Computed values

Within r2SCAN meta-GGA, IrAu15Al32 (space group Im-3m) is found to have a volume of 18.0 Å^3/atom.
Within r2SCAN+rVV10, NaCl-type tin(II) sulfide is found to have a volume of 24.1 Å^3/atom. When it is measured, the volume is 24.39 Å³/atom (diffraction).
Within r2SCAN+rVV10, KNaSr2Ru6As6 (space group P4mm, no. 99) is found to have a volume of 20.2 Å^3/atom.
Within r2SCAN+rVV10, Cs2TlBiSe3 (space group P-1, no. 2) is found to have a volume of 38.7 Å^3/atom.